Calculated properties

Calculations on AlGaYN3 (space group P3m1, No. 156) with r²SCAN yield a computed E_g^dir of 2.249 eV.
With GGA-PBEsol, we obtain for 6H-ZnSe (space group P63mc) (+3% uniaxial strain along [1-100]) a computed E_g^dir of 1.138 eV. When unstrained ZnSe (F-43m) is measured, the band gap is 2.71 eV (298 K).
With HSE06@PBE, we obtain for Ge2Y2Te5 (space group P-3m1, No. 164) (under biaxial strain of +0.75% in the (0001) plane) a computed E_g^dir of 1.338 eV.
With PBE0@PBE, we obtain for hexagonal LaCl3 a computed E_g^dir of 7.369 eV. In experiments on it, the band gap is 7.0 eV.